DFT results

## MgLiBS3 (Cc)
HSEsol results
magnetic moment: 0.00 μB per atom

## MgBe2O3 (Cmc21)
DD-RSH-CAM results
computed energy gap: 9.35 eV

## ordered CaGe0.5Si0.5 (Amm2)
DFT-r2SCAN results
magnetic moment: 0.00 μB per atom

## Au4Li (I4/m)
DFT-r2SCAN results
r2SCAN electron-phonon resistivity at 300 K in the lowest-resistivity direction: 6.50 micro-ohm cm
ρ_max/ρ_min over crystal directions in r2SCAN: 1.04
phonon-limited resistivity at 77 K from the Ziman formula (r2SCAN): 1.38 micro-ohm cm
r2SCAN phonon-limited TCR at 300 K: 0.347 % per K
Drude relaxation time at 300 K (r2SCAN): 15.2 fs
intraband plasma energy at the r2SCAN level: 6.98 eV

## Mg3HfNi8Ga4 (Pm-3m)
DFT-r2SCAN results
orientationally averaged coefficient of linear thermal expansion αL at 300 K from fully quasiharmonic r²SCAN calculations: 16.1 ppm/°C
degree of cancellation of the positive thermal expansivity contribution by negative-γ phonon modes at T = 300 K (r2SCAN meta-GGA): 0.00 %

## Mg2Sn(CN2)N2 (P-3m1)
DFT-HSE06 results
computed energy gap: 3.95 eV

## chernovite (YAsO4)
PBEsol, Reuss's bound at 300 K results
PBEsol Reuss bulk modulus KR at 300 K: 127.3 GPa
measured: bulk modulus 142 GPa (zircon, powder, 300 K, high-pressure XRD)

## ZnOHCl (Pna2_1)
DFT-PBEsol results
shear modulus G: 4 GPa
E-modulus: 11 GPa

## CuKO2 (P4/mbm), temperature: 300
r²SCAN+U results
c-axis lattice thermal conductivity at 300 K from the Boltzmann transport equation with r2SCAN+U: 31.13 W/mK

## Ni2CoFe4 (R-3m), (11-20) surface plane
DFT-r2SCAN results
work function: 4.81 eV

## Ge2Si (P4_32_12)
HSEsol results
magnetic moment: 0.00 μB per atom

## FrMgF3 (Pm-3m)
DFT-HSE06 results
computed smallest valence-to-conduction band separation at the same k-point: 7.89 eV
density ρ: 6.47 g/cc
energy relative to competing phases: 112 meV per atom